Simulation summary

Task: estimate the LDA result for tetragonal Hf₂SiAsTe₂ (space group No. 115).
Answer: N(E) within ~0.4 eV of EF 0.248 states/eV per atom

Task: estimate the r²SCAN+rVV10 result for NiC2N2SeS (space group Cm).
Answer: mean shortest distance from S to any other atom 1.646 Å and mean shortest distance from Se to any other atom 1.793 Å

Task: estimate the HSE06 result for orthorhombic BaCuZn₂Ga (space group No. 44) (remark: doubtful: it includes the strain energy of another functional's geometry).
Answer: heat of formation -0.20 eV per atom

Q: What does optB88-vdW give for Au2In (space group Fd-3m)?
A: The cell volume per atom is 21.3 Å³ per atom.

Task: estimate the MS-PBEl result for TiNb2Si2C5 (space group P3m1).
Answer: theoretical band-gap energy 0.00 eV

Task: estimate the r²SCAN result for tetragonal WPdNi₂Ge₂ (space group No. 99).
Answer: lowest zone-centre optic mode frequency (negative when imaginary) 88.03 cm^-1

Task: estimate the PBEsol result for orthorhombic Ca₂SiGeO₆ (space group No. 26) (remark: without LO-TO splitting).
Answer: highest Γ-point phonon frequency 982 cm^-1

Task: estimate the PBEsol result for tetragonal Mg₂Zn₃S₄Se (space group No. 119) (remark: without LO-TO splitting).
Answer: highest Γ-point phonon frequency 395 cm^-1

Task: estimate the PBEsol result for NiAu4Ag (space group P4/mmm) (+3% shear strain between [100] and [001]) (remark: without LO-TO splitting).
Answer: highest Γ-point phonon frequency 222 cm^-1

Task: estimate the HSE06 result for cubic ScZrRuFe (space group No. 216) (remark: without LO-TO splitting).
Answer: highest Γ-point phonon frequency 276 cm^-1

Q: What does LDA give for tetragonal BaAl₂Sn₂ (space group No. 139)?
A: The heat of formation is -0.34 eV per atom.

Q: What does HSE06 give for ZrMo2O8 (space group Pmn21) (-1% uniaxial strain along [001])?
A: The theoretical band-gap energy is 4.64 eV.

Task: estimate the HSE06 result for tetragonal BaCuAlSi₂ (space group No. 119) ([001] axis strained uniaxially by +0.8%).
Answer: N(E) within ~0.2 eV of EF 0.156 states/eV per atom, E_strained − E_unstrained 0.373 meV/atom and uniaxial stress (tension positive) 0.738 GPa

Q: What does PBEsol give for WMnFeAl (space group F-43m) (-1% biaxial strain in the (001) plane)?
A: The cell volume per atom is 12.0 Å³ per atom.

Task: estimate the SOGGA result for monoclinic PbNb₂O₆ (space group No. 12).
Answer: me* 0.92 m0

Task: estimate the PET-MAD-S 1.6 (machine-learned potential) result for Lu2Si2O7 (space group C2/m).
Answer: cell volume per atom 12.5 Å³ per atom
As measured, Lu2Si2O7 (C2/m) has a volume of 12.51 Å³/atom (293 K, diffraction).